rVV10 run on KOsCa2O6 in #225 finished: total magnetic moment per atom = 0.0 μ_B/atom
DFT (PBEsol) run on CoNi4Si10 in #12, -0.5% biaxial strain parallel to (001) finished: maximum distance from Ni to its first-shell neighbors = 2.351 Å, ε_⊥ (normal to the (001) plane) = 0.568 %
DFT (PBEsol) run on Zr3N4 (trizirconium tetranitride) in #227 finished: mean atomic volume = 13 A^3/atom [observed: Zr3N4 (I-43d): volume 10.94 Å³/atom (diffraction)]
DFT (PBE) run on NbNi9Al2 in #123 finished: lattice parameter a = 3.613 Å, c = 10.68 Å